Simulation summary

Al2Na2S3Se in C2 by MACE-MPA-0+D3(BJ) (machine-learned potential) (remark: without LO-TO splitting) -> ω_max(Γ) 448 cm⁻¹
Ga3InO8Zn2 in R-3m by PBEsol (remark: without LO-TO splitting) -> ω_max(Γ) 650 cm⁻¹
AuCl6Cs2Cu in I4/mmm by MACE-MPA-0 (machine-learned potential) (remark: without LO-TO splitting) -> ω_max(Γ) 381 cm⁻¹
Cd3S4SeZn2 in R3m, uniaxial strain ∥ [11-20]: -1% by PBEsol (remark: without LO-TO splitting) -> ω_max(Γ) 331 cm⁻¹
AlRuZr in P-62m by PET-OMat-S (machine-learned potential) (remark: without LO-TO splitting) -> ω_max(Γ) 332 cm⁻¹
La6N4STe in C2/m by PBEsol (remark: without LO-TO splitting) -> ω_max(Γ) 370 cm⁻¹
Ga4P4SZn in R3m by PET-OMAD-S (machine-learned potential) (remark: without LO-TO splitting) -> ω_max(Γ) 370 cm⁻¹
rock-salt ScN in Fm-3m, +3% biaxial strain in the (110) plane by HSE06 (remark: without LO-TO splitting) -> ω_max(Γ) 284 cm⁻¹; vs experimental value: ScN (Fm-3m): highest zone-centre phonon = 340.7 cm⁻¹ (film, spectroscopic ellipsometry)
4H-elemental silver in P63/mmc, +2% biaxial strain parallel to (0001) by PET-OMAD-S (machine-learned potential) (remark: without LO-TO splitting) -> ω_max(Γ) 178 cm⁻¹
Au2CdS3SnTe in Cm by r²SCAN (remark: without LO-TO splitting) -> ω_max(Γ) 344 cm⁻¹
Mo2Ru4RhAl in R-3m by MACE-MPA-0 (machine-learned potential) (remark: without LO-TO splitting) -> ω_max(Γ) 402 cm⁻¹
I4InNaRb2 in P2/m, -1.5% biaxial strain parallel to (100) by PBEsol (remark: without LO-TO splitting) -> ω_max(Γ) 118 cm⁻¹
ScS in P63/mmc by r²SCAN (remark: without LO-TO splitting) -> ω_max(Γ) 312 cm⁻¹
Al7As2Sb5 in R3m, uniaxial strain ∥ [11-20]: -1% by PET-OMAD-S (machine-learned potential) (remark: without LO-TO splitting) -> ω_max(Γ) 352 cm⁻¹
GeSi4Sn3 in Cm by LDA (remark: without LO-TO splitting) -> ω_max(Γ) 427 cm⁻¹
CaGe2Te3 in Immm by PET-OMat-S (machine-learned potential) (remark: without LO-TO splitting) -> ω_max(Γ) 200 cm⁻¹
Sn4PbS2Se3 in Imm2, at 2 GPa by PBEsol (remark: without LO-TO splitting) -> ω_max(Γ) 200 cm⁻¹
As7Ga5In2 in R3m by r²SCAN (remark: without LO-TO splitting) -> ω_max(Γ) 276 cm⁻¹
SrCuGe3 in I4mm, on the lattice of SrPtGe3 by r²SCAN (remark: without LO-TO splitting) -> ω_max(Γ) 208 cm⁻¹
CaLaPdZn2 in Imm2, +1.2% biaxial strain parallel to (100) by HSE06 (remark: without LO-TO splitting) -> ω_max(Γ) 212 cm⁻¹
AgGaZn2 in R3m by HSE06 (remark: without LO-TO splitting) -> ω_max(Γ) 202 cm⁻¹
AlPtW6 in Pm-3 by PBEsol (remark: without LO-TO splitting) -> ω_max(Γ) 335 cm⁻¹
calcia in P63/mmc, +1.5% biaxial strain parallel to (0001) by LDA (remark: without LO-TO splitting) -> ω_max(Γ) 530 cm⁻¹; vs experimental value: unstrained CaO (Fm-3m): highest zone-centre phonon = 295 cm⁻¹ (infrared dielectric response)
BCa3N3 in P4/mmm by PBEsol (remark: without LO-TO splitting) -> ω_max(Γ) 1695 cm⁻¹
CaO6SnY2 in R3, +1.5% biaxial strain parallel to (10-10) by r²SCAN (remark: without LO-TO splitting) -> ω_max(Γ) 590 cm⁻¹
MgPb3Se4 in R-3m by GFN1-xTB (tight binding) (remark: without LO-TO splitting) -> ω_max(Γ) 210 cm⁻¹
silicon dioxide in C2221, P = 2 GPa by PBEsol (remark: without LO-TO splitting) -> ω_max(Γ) 1247 cm⁻¹; vs experimental value: SiO2 (rutile (stishovite), P42/mnm) at ambient pressure: highest zone-centre phonon = 967 cm⁻¹ (Raman scattering)
MgSe4Zn3 in P-43m by PET-MAD-S 1.6 (machine-learned potential) (remark: without LO-TO splitting) -> ω_max(Γ) 304 cm⁻¹
Be2Se4TeZn3 in R3m by PBEsol (remark: without LO-TO splitting) -> ω_max(Γ) 541 cm⁻¹
Sb2Se2Te in R-3m, P = 1.5 GPa by rev-vdW-DF2 (remark: without LO-TO splitting) -> ω_max(Γ) 192 cm⁻¹
SrCu3O4 in Cmmm, -1.5% uniaxial strain along [010], other dimensions held by MACE-MPA-0 (machine-learned potential) (remark: without LO-TO splitting) -> ω_max(Γ) 529 cm⁻¹
NiAs-type aluminium arsenide in P63/mmc, +1.2% biaxial strain parallel to (0001) by LDA (remark: without LO-TO splitting) -> ω_max(Γ) 406 cm⁻¹; vs experimental value: unstrained AlAs (zinc blende, F-43m): highest zone-centre phonon = 363 cm⁻¹ (Raman)